DFT results

PBE predicts that AlP in P63mc (on the lattice of AlAs) has an elastic constant C33 of 118.7 GPa and an elastic constant C44 of 37.16 GPa. r2SCAN gives rhombohedral ordered Cd0.2Zn0.8O in No. 160 a volume of 12.7 Å³/atom. PBE predicts that tetragonal ordered Sc0.5Ga0.5N in No. 115 has a mean electron mass of 0.31 m_e. PBEsol predicts that GdGa3B3 in R3m has a net moment of 0.97 μB/atom. vdW-DF-C09 gives orthorhombic Ti3NbIrCu5 in No. 38 (at 8 GPa) a calculated band gap of 0.00 eV. PBE0@PBE predicts that phenacite-type trigermanium tetranitride has a calculated band gap of 3.88 eV. In experiments on Bi2Se3 (R-3m), the band gap is 0.27 eV (tetradymite, 298 K). HSE06 predicts that rhombohedral dibismuth triselenide in No. 166 has a calculated band gap of 0.53 eV. Measurements on GaSe0.5S0.5 (alloy, layered hexagonal, P63/mmc) find a highest zone-centre phonon of 340 cm⁻¹ (Raman spectroscopy). PET-OMat-S+D3(BJ) (machine-learned potential) predicts that hexagonal ordered GaSe0.5S0.5 in No. 187 (remark: without LO-TO splitting) has a top optical phonon of 337 cm-1. r2SCAN gives Cu2Cr3SbO8 in R-3m a largest spin moment on one atom of 2.940 μB. r2SCAN+rVV10 gives hexagonal Ti3Co3SiGe2 in No. 190 (remark: doubtful: it includes the strain energy of another functional's geometry) an energy relative to the P-6 order of 2.983 meV/atom. PBE+D3(BJ) predicts that hexagonal Al6N5P in No. 187 has a calculated smallest direct gap of 1.426 eV. r2SCAN predicts that tetragonal Cs2MgNiF6 in No. 123 has a net moment of 0.00 μB/atom.